Calculated properties

We ran r²SCAN+rVV10 on AgNi2N4F5 (I4/mmm) and found that its energy of exfoliation is 6.7 meV/Å^2. When the (0001) surface of MgTe (P63/mmc) is calculated with r²SCAN+rVV10, the valence band maximum below the vacuum level is 5.18 eV. When Fe$_4$Al$_3$ (I4/mmm) is calculated with DFT-r2SCAN, the formation enthalpy is -0.20 eV per atom. We ran DFT-r2SCAN on Ca$_4$MgCdNiS$_7$ (R3m) and found that its net magnetic moment μ is 0.00 Bohr magnetons per atom. We ran r²SCAN+U on La$_5$Cu$_5$O$_{13}$ (P4/m) and found that its maximum atomic magnetic moment μ$_{max}$ is 0.78 Bohr magnetons, its volume magnetization μ$_{0M}$ is 0.00 T and its energy advantage of parallel spin alignment over the best alternative arrangement is -91.9 meV per magnetic atom. We ran DFT-r2SCAN on Ti$_4$O$_3$N$_2$ (Pmmm) and found that its net magnetic moment μ is 0.00 Bohr magnetons per atom. We ran DFT-HSE06 on zinc-blende AlP (F$\bar{4}$3m) and found that its calculated E$_g$^dir is 4.20 eV. Experimentally, it has a smallest direct gap of 3.62 eV (experimental value from Madelung's handbook). We ran r²SCAN+rVV10 on AuInMoS$_4$ (P2) and found that its volume is 22.1 Å3/atom.